Simulation summary

Crystal & Symmetry & System & Method & Remark & Theoretical E_gap [eV] & experiment \\
\hline
orthorhombic SrSn2Se3 & Immm & - & hybrid DFT (HSE06) & - & 1.01 & - \\
orthorhombic Cd2ZnS3 & Imm2 & - & DFT (PBEsol) & - & 1.23 & - \\
rhombohedral PtNiSi4 & R-3m & - & WC & - & 0.00 & - \\
monoclinic Zr2TaNbO8F2 & P2 & (001) plane strained biaxially by +2.25%, remaining dimensions unchanged & DD-RSH-CAM & - & 6.26 & - \\
beta-tellurium trioxide & - & (10-10) plane strained biaxially by +0.8% & DFT (r2SCAN) & - & 1.84 & unstrained TeO3 (R-3c): band gap 3.1 eV (reanalysis of a published diffuse reflectance spectrum) \\
tetragonal Rb2SeCl4IBr & I4mm & (110) plane strained biaxially by -1.2% & hybrid DFT (HSE06) & - & 2.33 & - \\
triclinic Rb2Sb2SSe3 & P1 & - & DFT-LDA & - & 1.40 & - \\
rhombohedral InGa5BAs7 & R3m & under uniaxial strain of -1.5% in the [0001] direction & hybrid DFT (HSE06) & - & 0.16 & - \\
trigonal Ga4B2As3Sb3 & P3m1 & (0001) plane strained biaxially by +0.5% & rSCAN & - & 0.00 & - \\
orthorhombic B3NP2 & Imm2 & - & hybrid DFT (HSE06) & - & 1.58 & - \\
RbCsMgBrCl3 & I4mm & - & hybrid DFT (HSE06) & - & 5.77 & - \\
rhombohedral BaRhAg2 & R3m & - & hybrid DFT (HSE06) & - & 0.00 & - \\
monoclinic Hf2ZrSe5S & Cm & - & hybrid DFT (HSE06) & - & 1.16 & - \\
tetragonal Mg4CdS5 & I-4m2 & - & hybrid DFT (HSE06) & - & 3.74 & - \\
monoclinic Ga3GeCN3 & Pm & - & DFT (r2SCAN) & - & 2.45 & - \\
hexagonal VAuAl & P63/mmc & - & r²SCAN+rVV10 & not the ground state & 0.00 & - \\
monoclinic Sb2TlO4F & C2/m & - & hybrid DFT (HSE06) & - & 1.89 & - \\
monoclinic MgV2Cl6 & C2/m & - & HISS & not the ground state & 5.28 & - \\
trigonal NiRu2 & P-3m1 & - & DFT-LDA & - & 0.00 & - \\
tetragonal Mg4GeSe5 & I4/m & - & WC & - & 1.07 & - \\
tetragonal Al4NiZn3 & P4/mmm & - & DFT (r2SCAN) & - & 0.00 & - \\
monoclinic Ta3Nb3As3SbP2 & C2 & - & optPBE-vdW & - & 0.00 & - \\
rhombohedral YPdZn4 & R3m & - & WC & - & 0.00 & - \\
orthorhombic CrFePt2Pd2Cu2 & C222 & - & r²SCAN+rVV10 & not the ground state & 0.00 & - \\